Task: estimate the DFT (PBE) result for GeSiCSn [P3m1].
Answer: lattice parameter a 3.750 angstrom, cell parameter along the c axis 6.244 angstrom, density ρ 5.054 g cm⁻³, average nearest-neighbor distance ⟨d$_{NN}$⟩ 2.120 angstrom and minimum atomic pair distance r$_{min}$ 1.920 angstrom

Task: estimate the DFT (LDA) result for a nanosheet of HfNI [R$\bar{3}$m] (2 ML).
Answer: energy of cleavage 0.16 J/m²

Task: estimate the vdW-DF2 result for a nanosheet of tungstenite (WS$_{2}$) [P6$_{3}$/mmc] (2 ML).
Answer: electron affinity 4.62 eV
In experiments on WS2 (R3m), the electron affinity is 3.62 eV (film, 1 layer, inverse photoemission with UPS).

Task: estimate the revTPSS result for YIn$_{3}$N$_{4}$ [Pm$\bar{3}$m] (remark: doubtful: the average over energy may be far from the value at the Fermi level itself, and can even change the other way).
Answer: D(E) averaged from about 0.4 eV below to about 0.4 eV above E$_{F}$ 0.192 states/eV per atom

Task: estimate the PBE+D2 result for a nanosheet of NbOBrI [C2] (1 monolayer).
Answer: calculated E$_{g}$ (direct) 0.990 eV

Task: estimate the DFT (r2SCAN) result for the (11$\bar{2}$0) facet of CuPt-ordered In$_{2}$PAs (4.2-Å-thick slab).
Answer: average nearest-neighbor distance ⟨d$_{NN}$⟩ 2.521 angstrom, geometric slab thickness excluding atomic radii 2.779 angstrom and minimum atomic pair distance r$_{min}$ 2.487 angstrom

Q: What does DFT (PBE) give for the (11$\bar{2}$0) facet of NaCrSSe [R3m] (3.7-Å-thick slab)?
A: The maximum spin magnetic moment on a single atom is 2.650 Bohr magnetons.

Q: What does RPBE give for the (11-20) surface of Sn2AsI [R-3m] (8.5 Å film)?
A: The work function Φ is 3.93 eV.

Q: What does r2SCAN+rVV10 give for a nanosheet of C [R$\bar{3}$m] (2 ML)?
A: The work function Φ is 4.28 eV.
Measurements on C (graphene monolayer, P63/mmc) find a work function of 4.4 eV (monolayer, UPS).

Task: estimate the rVV10 result for a neutral Bi vacancy (site 1 of 2) in GeBi2Sb2Te7 [P3m1] (48-atom cell, from the pure elements).
Answer: energy of formation 2.19 eV

Q: What does DFT (PBEsol) give for Zn$_{2}$SnSiN$_{4}$ [Pc]?
A: The G$_{VRH}$ is 87.33 GPa, the Hill Young's modulus E$_{H}$ is 224.4 GPa and the Poisson's ratio ν$_{H}$ in the Hill approximation is 0.285.

Q: What does WC give for the (11$\bar{2}$0) facet of BaS [P6$_{3}$/mmc] (4.4-Å-thick slab)?
A: The electron affinity is 2.15 eV.
When BaS (cubic, Fm-3m) is measured, the electron affinity is 0.84 eV (800 K).

Q: What does HSE06@PBE give for HfZrO$_{4}$ [Pmmn]?
A: The calculated energy gap is 6.21 eV.

Q: What does DFT (PBEsol) give for the (10$\bar{1}$0) facet of TaN [P$\bar{6}$2m] (16.5-Å-thick slab)?
A: The average nearest-neighbor distance ⟨d$_{NN}$⟩ is 2.076 angstrom, the geometric slab thickness excluding atomic radii is 14.61 angstrom and the minimum atomic pair distance r$_{min}$ is 2.036 angstrom.

Q: What does DFT (PBEsol) give for a film with its surfaces parallel to the (110) planes of AlCu (~8 Å thick, outermost Al replaced by Ni)?
A: The average nearest-neighbor distance ⟨d$_{NN}$⟩ is 2.415 angstrom, the thickness d from the bottommost to the topmost atom is 5.622 angstrom and the substituent–host NN distance in the slab is 2.421 angstrom.

Q: What does DFT (PBEsol) give for the (100) surface of CrCoCu [Imm2] (6.2 Å film) (remark: doubtful)?
A: The average nearest-neighbor distance ⟨d$_{NN}$⟩ is 2.312 angstrom, the geometric slab thickness excluding atomic radii is 5.124 angstrom and the minimum atomic pair distance r$_{min}$ is 2.226 angstrom.